ordered VI₀.₇₅Br₁.₂₅ (#8); evGW0@r2SCAN (remark: not the ground state; doubtful: the step to a band edge, which was taken from another method's bands, may not hold here); calculated band gap 3.86 eV
strontium calcium sulfide Sr₂CaS₃ (#164); SOGGA; calculated band gap 2.15 eV
GaAl3P2Sb2 (P-4m2); HSE06 hybrid DFT; calculated band gap 1.39 eV
CdZnSeTe (#24); DFT (PBEsol) (remark: doubtful); static relative permittivity 11.8
Ca₄Po₃Te (#221), biaxial ε_∥ = +3.6%, (001) plane; DFT (PBEsol) (remark: without LO-TO splitting); highest optical phonon frequency at Γ 173 cm-1
Sr-Pd-Au compound SrPd₃Au₂ (#191); DFT (PBEsol); ab-plane ρ × λ 17.79 10⁻¹⁶ Ω m²; ρ × λ parallel to the c axis 11.71 10⁻¹⁶ Ω m²; Poisson's ratio ν_H in the Hill approximation 0.319; longitudinal wave velocity of the polycrystalline aggregate 4.050 km s⁻¹; v_t (polycrystal) 2.088 km s⁻¹; elastic-constant Debye temperature T_D 260.4 K
BaZnCuSi (R3m); HISS+SOC; calculated band gap 0.00 eV
InAl₃N₂As₂ (#156), under an applied pressure of 10 GPa; DFT (PBEsol) (remark: without LO-TO splitting); highest optical phonon frequency at Γ 727 cm-1
cobalt nickel gallium germanide CoNi₃Ga₄Ge₄ (#121); PET-OMat-S (machine-learned potential); lowest zone-centre optic mode frequency (negative when imaginary) 89.61 cm-1
magnesium cadmium zinc selenide Mg₂CdZnSe₄ (#8); DFT (PBEsol); ΔE_f -0.90 eV per atom
V-Al compound V₅Al (#65); r2SCAN meta-GGA; electronic DOS in a window of about ±0.2 eV centered on the Fermi energy 0.891 states/eV per atom
magnesium silver antimonide (#186); PET-OMAD-S (machine-learned potential); stiffness matrix element C44 13.19 GPa; Poisson's ratio ν_H in the Hill approximation 0.447; longitudinal wave velocity of the polycrystalline aggregate 3.427 km s⁻¹; v_t (polycrystal) 1.062 km s⁻¹; elastic-constant Debye temperature T_D 128.2 K; vs observed: MgAgSb (I-4c2): longitudinal speed of sound = 3.36 km/s, transverse speed of sound = 1.715 km/s
MgSbO₂F (#11); r2SCANh; calculated band gap 4.40 eV
ordered Sn₀.₂₅Si₀.₂₅Ge₀.₅ (#156), under an applied pressure of 4.5 GPa; LDA (VWN); electronic DOS in a window of about ±0.2 eV centered on the Fermi energy 0.109 states/eV per atom
Ti-Al compound TiAl₅ (#8); DFT (PBEsol); ΔE_f -0.17 eV per atom
potassium sodium iridium hydride K₂NaIrH₆ (#225); GW (G₀W₀@HSE06); calculated band gap 4.94 eV
Cd₂HgSeTe₂ (#8), under +3.38% shear between [001] and [010]; PET-OMat-S (machine-learned potential); strain energy E_s 2.444 meV atom⁻¹; shear stress σ_s 0.675 GPa
In5PSb4 (I-4); B3PW91; calculated smallest valence-to-conduction band gap at the same k-point 0.618 eV
spinel cadmium aluminate, under +4.5% shear between [110] and [001]; DFT (PBEsol); static relative permittivity 9.7
gold indium antimonide Au₂In₃Sb (#160); PET-OMAD-S (machine-learned potential); ΔE_f -0.17 eV per atom
AlN (F-43m), -3% uniaxial strain along [110], other dimensions held; evGW0@r2SCAN; calculated band gap 5.09 eV; vs observed: unstrained AlN (zincblende, F-43m): band gap = 5.4 eV (indirect)
niobium silicide NbSi (#62); PET-OMAD-S (machine-learned potential); lowest zone-centre optic mode frequency (negative when imaginary) 160.0 cm-1
BeCd2STe2 (Cm); DFT (PBEsol); volume per atom 26.4 Å^3/atom
As₃BN₄ (#215); SevenNet-0 (machine-learned potential); stiffness matrix element C11 110.2 GPa; stiffness matrix element C12 60.14 GPa; stiffness matrix element C44 -7.35 GPa
indium gallium telluride InGaTe₃ (#36); SCAN+rVV10; calculated band gap 0.64 eV
NaGaGeSe₄ (#82); DFT-LDA; average electron effective mass 0.27 m_0
lanthanum cobalt iridium germanide LaCoIrGe₂ (#119); PBEsol+SOC; electronic DOS in a window of about ±0.2 eV centered on the Fermi energy 0.556 states/eV per atom
KNaAsH (#156); DSH; calculated band gap 1.96 eV
Zr-Pt-Ag compound ZrPtAg (#107); MACE-MPA-0 (machine-learned potential); ΔE_f -0.64 eV per atom
Au-Ag-Al compound Au₂AgAl (#123); r2SCAN meta-GGA; ab-plane ρ × λ 9.465 10⁻¹⁶ Ω m²; ρ × λ parallel to the c axis 12.77 10⁻¹⁶ Ω m²
cubic indium(III) nitride, under an applied pressure of 5 GPa; r2SCAN meta-GGA; volume per atom 15.1 Å^3/atom; vs observed: InN (P63mc) at ambient pressure: volume = 15.39 Å³/atom (diffraction)
Sc-Co-Pd compound Sc₃CoPd₂ (#123); HSE06 hybrid DFT; volume per atom 17.5 Å^3/atom